Calculated properties

Sc2Te3 (R-3c, No. 167) | PET-OMat-S (machine-learned potential) | atomic volume: 30.7 Å^3/atom; vs observed: Sc2Te3 (Fddd): volume = 29.41 Å³/atom (298 K, diffraction)
HfTi2Se6 (P-31m, No. 162) | r2SCAN+D3(BJ) | atomic volume: 23.0 Å^3/atom
RbAu3Si (R3m, No. 160) | DFT-PBEsol | atomic volume: 22.7 Å^3/atom
GdRu2B2 (Fddd, No. 70) | DFT-PBEsol | atomic volume: 14.1 Å^3/atom
WCo (P6_3/mmc, No. 194) | DFT-PBEsol | atomic volume: 12.7 Å^3/atom
ordered AgBS0.5Se1.5 (C2, No. 5) | DFT-r2SCAN | atomic volume: 18.3 Å^3/atom
Hf2PtS6 (C2/m, No. 12) | r2SCAN+D3(BJ) | atomic volume: 21.1 Å^3/atom
LuScMn4C4 (F222) | HSE12s | atomic volume: 10.6 Å^3/atom